First-principles data

rock-salt SrS (Fm-3m), +3.6% biaxial strain in the (110) plane by r²SCAN -> computed band gap 2.89 eV [experimental value: unstrained SrS (Fm-3m): band gap 4.1 eV]
cassiterite (SnO₂), -1.5% strain applied along the [001] axis by CHGNet 0.3.0+D3(BJ) (machine-learned potential) -> cell volume per atom 12.3 A^3/atom [experimental value: unstrained SnO2 (P42/mnm): volume 11.91 Å³/atom (diffraction)]